Computed values

Task: estimate the CHGNet 0.3.0 (machine-learned potential) result for Ti<sub>2</sub>AlC MAX phase (-1% biaxial strain in the (0001) plane).
Answer: volume per atom 13.8 Å3/atom

As measured, SiO2 (P3221) has a volume of 12.56 Å³/atom (298 K, diffraction).
Q: What does DFT (LDA) give for beta-cristobalite SiO<sub>2</sub> (No. 122)?
A: The volume per atom is 14.6 Å3/atom.

As measured, TiS (R-3m) has a volume of 14.86 Å³/atom (diffraction).
Q: What does DFT-PBE give for TiS (P-6m2)?
A: The volume per atom is 14.9 Å3/atom.

When AuIn2 (Fm-3m) is measured, the volume is 22.91 Å³/atom (diffraction).
Q: What does PBE+SOC give for blue gold (AuIn<sub>2</sub>)?
A: The volume per atom is 24.8 Å3/atom.

In the lab, OsO2 (P42/mnm) at ambient pressure shows a volume of 10.75 Å³/atom (diffraction).
Q: What does DFT-PBEsol give for OsO<sub>2</sub> (No. 136) (at 15 GPa)?
A: The volume per atom is 10.1 Å3/atom.

Q: What does DFT-PBEsol give for TiSiC<sub>2</sub> (No. 115)?
A: The volume per atom is 11.6 Å3/atom.

Task: estimate the RPBE result for NiGa2 (P-3m1).
Answer: volume per atom 15.1 Å3/atom

Q: What does PET-MAD-S 1.6 (machine-learned potential) give for Al3BN4 (P-43m)?
A: The volume per atom is 9.2 Å3/atom.

Q: What does DFT-PBEsol give for cubic AlP?
A: The volume per atom is 20.4 Å3/atom.

In experiments on TiN (Fm-3m), the volume is 9.49 Å³/atom (diffraction).
Task: estimate the optB88-vdW result for TiN.
Answer: volume per atom 9.6 Å3/atom

Q: What does DFT-r2SCAN give for TlMgBi (P4/nmm)?
A: The volume per atom is 31.2 Å3/atom.

As measured, unstrained LiAlO2 (P41212) has a volume of 10.52 Å³/atom (diffraction).
Q: What does rigid-ion Morse (force field) give for alpha-LiAlO<sub>2</sub> (+0.8% biaxial strain in the (11-20) plane)?
A: The volume per atom is 8.0 Å3/atom.